* orthorhombic FeCoNi6 intermetallic (space group Cmcm, No. 63), (010) in-plane biaxial strain of +0.5%: PBEsol+DMFT theoretical band gap 0.00 eV
* monoclinic ordered Mn8Sn0.5Ge0.5 (space group C2/m, No. 12), uniaxially strained by +3.6% along [010]: r2SCAN lattice constant a 8.301 Å, lattice constant b 7.828 Å, lattice constant c 6.901 Å, density 8.707 g/cm³, mean distance to the nearest neighbour 2.328 Å, shortest distance from Ge to its first shell of neighbours 2.553 Å
* hexagonal sodium beryllium arsenide NaBeAs (space group P6_3/mmc, No. 194), (10-10) in-plane biaxial strain of -2%: PBEsol static permittivity 12.0
* Ge3TeSeS4, sheet: HSE06@PBE (remark: doubtful) ionization energy 6.08 eV
* rhombohedral LiNO3 (lithium nitrate) (space group R-3c, No. 167), uniaxially strained by +0.5% along [1-100]: PBEsol lattice constant a 4.704 Å, lattice constant c 14.88 Å, density 2.417 g/cm³, mean distance to the nearest neighbour 1.434 Å, shortest distance from N to its first shell of neighbours 1.260 Å, longest distance from N to its first shell of neighbours 1.260 Å; vs experiment: unstrained LiNO3 (R-3c): a = 4.692, c = 15.215 Å (single crystal, single-crystal X-ray diffraction), density = 2.4 g/cm³ (298 K)
* monoclinic Mn4Bi3 intermetallic (space group C2/m, No. 12): HSE06 (remark: doubtful: it includes the strain energy of another functional's geometry) energy of formation 0.21 eV/atom
* rhombohedral nickel chromium titanium selenide NiCr2TiSe6 (space group R3, No. 146): r2SCAN density 5.734 g/cm³, mean distance to the nearest neighbour 2.501 Å, lattice constant a 6.324 Å, lattice constant c 17.16 Å, mean distance from the Ni site to its 6 nearest neighbours 2.507 Å
* hexagonal PbTe (lead monotelluride) (space group P6_3/mmc, No. 194), uniaxially strained by +1% along [0001]: r2SCAN onset of strong absorption (10 per μm) 1.766 eV, reflectance at 589 nm 58.98 %, refractive index at 589 nm 6.227, extinction coefficient at 589 nm 2.915, refractive index at 193 nm 0.590, extinction coefficient at 193 nm 1.978; vs experiment: unstrained PbTe (Fm-3m): refractive index = 5.5 (at 10600 nm, 298 K)
* orthorhombic Ru2IrCo3Ni2 intermetallic (space group Pmmm, No. 47), (001) in-plane biaxial strain of +1.5%: PET-OMat-S (machine-learned potential) volume 12.3 Å³/atom
* monoclinic Y3Sc3AsTe5 (space group Cm, No. 8): r²SCAN+rVV10 energy of formation -1.52 eV/atom
* tetragonal LiAgScAlS4 (space group I-4, No. 82): HSE06 density 2.965 g/cm³, mean distance to the nearest neighbour 2.347 Å, lattice constant a 5.717 Å, lattice constant c 10.80 Å, mean distance from the Sc site to its 4 nearest neighbours 2.449 Å
* hexagonal titanium copper phosphide Ti6CuP2 (space group P-62m, No. 189): PET-MAD-S 1.6 (machine-learned potential) bulk modulus 147 GPa
* cubic KTaO3 (potassium tantalum oxide) (space group Pm-3m, No. 221), initialized in Pm-3m symmetry: HSE06 Poisson's ratio (Hill average) 0.234, longitudinal speed of sound in a polycrystal 7.522 km/s, transverse speed of sound in a polycrystal 4.431 km/s, elastic Debye temperature 626.9 K; vs experiment: Poisson's ratio = 0.27, Debye temperature = 594 K (cubic perovskite, from elastic constants)
* tetragonal Co2Ag3Al3 intermetallic (space group P4/mmm, No. 123): WC density of states within about 0.2 eV of the Fermi level 0.473 states/eV per atom, spin polarisation near the Fermi level 2.08 %, largest spin moment on one atom 0.514 μB
* hexagonal manganese molybdenum nitride Mn2MoN (space group P-6m2, No. 187): N12 density of states within about 0.2 eV of the Fermi level 0.984 states/eV per atom, mean Fermi velocity 2.202 10⁵ m/s, spin polarisation near the Fermi level -5.01 %, largest spin moment on one atom 0.302 μB
* tetragonal URhGa5 intermetallic (space group P4/mmm, No. 123), +2.4% uniaxial deformation along [100], cell otherwise fixed: MACE-MPA-0 (machine-learned potential) energy relative to the unstrained cell 6.131 meV/atom, uniaxial stress, positive in tension 4.344 GPa
* monoclinic MnCoLiAu6 intermetallic (space group Cm, No. 8): r2SCAN theoretical band gap 0.00 eV
* cubic zirconium ruthenium cobalt germanide ZrRuCoGe (space group F-43m, No. 216): PBEsol lowest optical phonon at the zone centre (negative if imaginary) 177.4 cm⁻¹
* orthorhombic Ni2In intermetallic (space group Cmcm, No. 63): MS2 density of states within about 0.2 eV of the Fermi level 0.746 states/eV per atom
* Hg4Zn4SeSTe6 (space group P1), +1.2% biaxial strain in the (001) plane: PBEsol volume 29.7 Å³/atom
* orthorhombic Co4Ni intermetallic (space group Immm, No. 71): vdW-DF-cx density of states within about 0.2 eV of the Fermi level 1.102 states/eV per atom, spin polarisation near the Fermi level -71.20 %, largest spin moment on one atom 1.586 μB
* Mo2Re2S5TeSe2 (space group Pm), +1.5% uniaxial strain along [100]: LDA density of states within about 0.4 eV of the Fermi level 0.441 states/eV per atom
* monoclinic GeF4 (tetrafluorogermane) (space group C2/c, No. 15): mTASK mean electron mass 1.01 m_e
* HgIrF6 (space group R-3): HSE06 theoretical band gap 1.98 eV